Simulation summary

Formula	Space group	System	Theory	Result	experiment
Sr2(VO)3(SeO3)5	Pnma	-	r2SCANh	E_form -1.9 eV/atom	-
Cs2ZnSn3Se8	P212121	-	r2SCAN+D4	E_form -0.8 eV/atom	-
tantalum(IV) chloride	C2/m	-	r2SCAN-L	a-axis length 12.133 Å; lattice constant b 6.776 Å; length of lattice vector c 8.339 Å; crystallographic angle β 131.40 degrees	a = 11.898, b = 6.775, c = 8.145 Å (diffraction cell quoted from ICSD 402406, on the paper's own axes)
δ-dinickel silicide	-	-	GGA-PBEsol	effective isotropic shear modulus μ 70.5 GPa; polycrystalline elastic modulus E 191 GPa; aggregate Poisson's ratio 0.355; single-crystal elastic constant C11 269 GPa; single-crystal elastic constant C12 164 GPa; single-crystal elastic constant C13 159 GPa	Young's modulus 160.88 GPa
Ba3Bi2TeO9	P-3c1	at the r²SCAN equilibrium geometry	HISS	computed bandgap energy 3.5 eV	-
fluorite cadmium difluoride	-	-	HSE	Γ-point TO mode frequency 203 cm-1	zone-centre TO phonon 206 cm⁻¹ (fluorite, 298 K)
TaMn2 Laves phase	-	-	r2SCAN+D4	a-axis length 4.955 Å; length of lattice vector c 7.969 Å	a = 4.852, c = 7.911 Å (MgZn2 type (C14))
pentaniobium trisilicide	I4/mcm	-	AM05	volume per atom 16 Å³ per atom	volume 16.03 Å³/atom (diffraction)